Calculated properties

BrCl5Pd3 [P-1]; r2SCAN+rVV10; calculated band gap 0.69 eV
Dy4Ir7Sn6 [R-3m]; r2SCAN (remark: 4f levels left out); calculated band gap 0.00 eV
O4TcZn2 [P4122]; r2SCAN; calculated band gap 1.90 eV
GaMn3O8Tl [R-3m]; HSE06; calculated band gap 2.98 eV
AuClCsF2 [I4/mmm]; HSE06; calculated band gap 2.66 eV
BrO4Y3 [Cmcm]; r2SCAN+rVV10; calculated band gap 4.92 eV
Lu3O7Ta [P-1]; r2SCANh; calculated band gap 4.79 eV
F2NNb [P4mm]; HSE06; calculated band gap 2.25 eV
AgAuCs2O2 [Fmmm]; HSE06; calculated band gap 2.62 eV
Ba3Er4O9 [R3]; HSE06 (remark: 4f levels left out); calculated band gap 5.17 eV
α-lithium aluminum oxide; DD-r2SCANH; calculated band gap 10.98 eV
Cd3PoTe3Tl2 [P-3m1]; HSE06; calculated band gap 0.64 eV
Ca2N8Si5 [Cc]; HSE06; calculated band gap 4.67 eV [experimental value: band gap 4.96 eV (monoclinic, powder, diffuse reflection spectroscopy)]
NaTl2LuF6 [Fm-3m]; HSE06; calculated band gap 5.80 eV
AgBaSi [P63/mmc]; r2SCAN; calculated band gap 0.00 eV
CsInO6Pb2 [Immm]; r2SCAN+rVV10; calculated band gap 1.69 eV